Calculated properties

At the LDA level, intermetallic Au5Ag4Al(110) surface (space group P4/mmm, tetragonal) (thickness t = 6.2 Å) shows a density of states within about 0.2 eV of the Fermi energy of 0.315 states/eV per atom.
At the PBEsol level, silicon-site germanium (Ge_Si) in iron disilicide (FeSi2) (space group P4/mmm, tetragonal) (1 out of 16) shows a substitution energy E_sub of 0.68 eV.
According to HSE06, intermetallic Nb5Mo4 (space group P-3m1, trigonal) has a calculated electronic band gap of 0.00 eV.
According to r2SCAN+rVV10, the (11-20) surface of lead aluminum zirconium oxide (PbAl2ZrO6) (space group P-3m1, trigonal) (thickness t = 3.4 Å) has a surface energy per unit area of 0.60 J m-2.
According to TM, mercury manganese fluoride (HgMnF6) (space group R-3, rhombohedral) has a maximum atom-resolved spin moment of 2.686 μ_B.
At the vdW-DF3-opt1 level, Ge1 Hg1 K2 Se4(100) surface (space group I-42m, tetragonal) (thickness t = 11.9 Å) shows a CBM depth below vacuum of 4.02 eV.
According to r2SCAN, the (100) surface of rubidium nickel chloride (Rb2NiCl5) (space group I4mm, tetragonal) (thickness t = 17.6 Å) has a CBM depth below vacuum of 6.07 eV.
According to PBEsol, the (010) surface of strontium hafnium lead oxide (Sr2HfPbO6) (space group P21/c, monoclinic) (thickness t = 11.8 Å) has a CBM depth below vacuum of 4.36 eV.
According to HSE06, intermetallic PdNi3(010) surface (space group C2/m, monoclinic) (thickness t = 7.7 Å) has a calculated electronic band gap of 0.00 eV.
In the lab, Li2O (Fm-3m) shows a band gap of 8.0 eV. At the BEEF-vdW level, antifluorite lithium oxide shows a calculated largest gap near E_F of 5.328 eV and a calculated gap between the highest occupied and lowest unoccupied levels of 5.328 eV.
At the BEEF-vdW level, the (101) surface of iron cobalt boride (Fe2CoB2) (space group P4/mbm, tetragonal) (thickness t = 5.0 Å) shows a density of states within about 0.2 eV of the Fermi energy of 0.860 states/eV per atom, a spin polarization ratio near the Fermi energy of -43.38 % and a maximum atom-resolved spin moment of 2.283 μ_B.
At the r2SCAN level, selenium-site sulfur (S_Se) (6-fold site) in cesium copper zirconium selenide (CsCuZrSe3) (space group Cmcm, orthorhombic) (1 out of 18) shows a unit-cell parameter a of 3.920 Å, a b-axis length of 16.08 Å, a unit cell dimension c of 10.26 Å, a d_avg (doped site to nearest atom) of 2.271 Å and an atomic volume change ΔΩ/Ω_0 of -0.448 %.
According to PBEsol, a neutral iron monovacancy (V_Fe) in iron cobalt boride (FeCo3B4) (space group Pm, monoclinic) (32-atom simulation cell) has a density of states within about 0.4 eV of the Fermi energy of 0.593 states/eV per atom, a spin polarization ratio near the Fermi energy of -15.97 %, a net magnetic moment of the simulation cell (spin only) of 1.728 μ_B and a maximum atom-resolved spin moment of 0.926 μ_B.
Measurements on SnS2 (P-3m1) find a smallest direct gap of 2.88 eV (optical measurement). According to GW (G₀W₀@PBEsol), tin disulfide (SnS2) (space group I-42d, tetragonal) has a calculated lowest direct band-gap energy E_dir of 3.172 eV.
According to PBEsol, ordered Cs1.5Rb0.5LiSb (space group Pm, monoclinic) has a strong optical absorption onset E_onset at 10 μm⁻¹ of 1.725 eV, an optical reflectivity at a wavelength of 589 nm of 39.20 %, an index of refraction at 589 nm of 3.540, an optical constant k at λ = 589 nm of 1.637, an index of refraction at 193 nm of 0.971 and an optical constant k at λ = 193 nm of 0.931.
Experiment gives DyRu2Si2 (I4/mmm) a volume of 16.04 Å³/atom (diffraction). At the PBEsol level, dysprosium ruthenium silicide (DyRu2Si2) (space group Fmmm, orthorhombic) shows a volume per atom of 16.3 A^3/atom.
At the PBEsol level, a neutral V vacancy (next to 8 V) in NbV5Mo2 (space group I4/mmm) (32-atom cell) shows a density of states within about 0.4 eV of the Fermi energy of 1.255 states/eV per atom.
At the HSE06 level, a slab cut parallel to the (11-20) plane of intermetallic LaAgPb (ca. 7 Å thick, outermost silver exchanged for magnesium) (remark: doubtful: this k-mesh is coarse for a metal) shows a vacuum work function of 3.57 eV.
At the revPBE0 level, carbon-site germanium (Ge_C) (site 3 of 8) in C8 Si5 Ti3 (space group Pm, monoclinic) (1 out of 16) shows a calculated largest gap near E_F of 1.725 eV and a calculated gap between the highest occupied and lowest unoccupied levels of 1.725 eV.
At the PBEsol level, the (001) surface of barium gold phosphide (Ba8Au2P) (space group C2/m, monoclinic) (thickness t = 14.8 Å) shows a calculated electronic band gap of 0.00 eV.
At the r2SCAN+D3(BJ)-ATM level, yttrium hafnium nitride (Y5HfN6) (space group C2/m, monoclinic) shows a density of states within about 0.4 eV of the Fermi energy of 0.121 states/eV per atom.
At the HSE06 level, intermetallic ScHfIrCu(110) surface (space group F-43m, cubic) (thickness t = 9.1 Å) shows a calculated electronic band gap of 0.00 eV.
According to r2SCAN, a slab cut parallel to the (10-10) plane of intermetallic PrCd2 (ca. 9 Å thick, outermost cadmium exchanged for lead) has a density of states within about 0.2 eV of the Fermi energy of 1.056 states/eV per atom, a spin polarization ratio near the Fermi energy of 72.65 % and a maximum atom-resolved spin moment of 2.426 μ_B.
According to PBEsol, Cd2 Po1 Se1 (space group I-42d, tetragonal) has a shear modulus (VRH average) of 12.70 GPa, a modulus of elasticity (Hill average) of 34.70 GPa, an elastic stiffness coefficient c11 of 53.67 GPa, an elastic stiffness coefficient c12 of 37.91 GPa, an elastic stiffness coefficient c13 of 38.10 GPa and an elastic stiffness coefficient c33 of 52.79 GPa.